Calculated properties

When Ba4In2TeSe7 in #1 is calculated with r²SCAN, the atomic volume is 32.8 Å³/atom.
When IrCo in #141 is calculated with GGA-PBEsol, the atomic volume is 12.1 Å³/atom.
When Ba2Mn2Rh2As3P in #5 is calculated with GGA-PBEsol, the atomic volume is 19.7 Å³/atom.
We ran GGA-PBEsol on TaNb2VN4 in #187 and found that its atomic volume is 10.1 Å³/atom.
When MoRu4Ni3 in #25 is calculated with r²SCAN, the atomic volume is 12.7 Å³/atom.
We ran r²SCAN on PdPtCu2O4 in #10 and found that its atomic volume is 11.1 Å³/atom.
We ran BEEF-vdW on RuPt3Cu2Al2 in #69 and found that its atomic volume is 14.0 Å³/atom.
We ran MACE-MPA-0 (machine-learned potential) on CaTaNi4Pd2 in #115 and found that its atomic volume is 14.5 Å³/atom.
We ran GGA-PBEsol on TiSbSe in #71 and found that its atomic volume is 20.3 Å³/atom.
We ran r²SCAN on SrTiO3 in #148 and found that its atomic volume is 13.2 Å³/atom. In the lab, SrTiO3 (Pm-3m) shows a volume of 11.91 Å³/atom (diffraction).
We ran GGA-PBEsol on CsSmS2 in #166 and found that its atomic volume is 29.4 Å³/atom.
When Ba2AgLiTe2F2 in #115 is calculated with PET-MAD-S 1.6 (machine-learned potential), the atomic volume is 24.9 Å³/atom.
When Zr8Rh in #139 is calculated with HSE12s, the atomic volume is 21.7 Å³/atom.
When LaAgOSe in #129 is calculated with r²SCAN, the atomic volume is 20.1 Å³/atom.
When Mn6In3GaAl2 in #8 is calculated with r²SCAN, the atomic volume is 16.3 Å³/atom.
We ran r²SCAN on orthorhombic Bi2SiO5 in #36 and found that its atomic volume is 14.0 Å³/atom.
We ran r²SCAN on Ca3Mg4 in #139 and found that its atomic volume is 30.2 Å³/atom.
We ran BEEF-vdW on YAgS2 in #113 and found that its atomic volume is 22.4 Å³/atom.
When Ga4SeSTe4 in Cm is calculated with r²SCAN, the atomic volume is 29.7 Å³/atom.
When V7W2Mo2 in #12 is calculated with PET-OMat-S (machine-learned potential), the atomic volume is 14.3 Å³/atom.
When Ba2ZrSnO6 in #225 is calculated with GGA-PBEsol, the atomic volume is 14.3 Å³/atom.
We ran r²SCAN on In3GaN2As2 in #8 and found that its atomic volume is 19.8 Å³/atom.
We ran GGA-PBEsol on Ti2V10Cr3Mo in #47 and found that its atomic volume is 13.1 Å³/atom.
We ran GGA-PBEsol on Pb3SeTe2 in #129 and found that its atomic volume is 31.8 Å³/atom.
We ran GGA-PBEsol on NiAu4Cu5 in #123 and found that its atomic volume is 13.5 Å³/atom.
We ran DFT-LDA on HfZrMoSi2 in Cmmm and found that its atomic volume is 16.2 Å³/atom.
We ran GGA-PBEsol on LaPt4CuAlGa in #10 and found that its atomic volume is 17.0 Å³/atom.
When rock salt BaPo is calculated with GGA-PBEsol, the atomic volume is 44.3 Å³/atom.
We ran GGA-PBEsol on Ir2CoNi in I-4m2 and found that its atomic volume is 12.2 Å³/atom.
We ran r²SCAN on Cs2Na3Br5 in #12 and found that its atomic volume is 35.1 Å³/atom.
When Sc4Cu3AuGa4 in Pm is calculated with GGA-PBEsol, the atomic volume is 16.5 Å³/atom.
We ran HSE on Ni2CuAl4 in #139 and found that its atomic volume is 13.5 Å³/atom.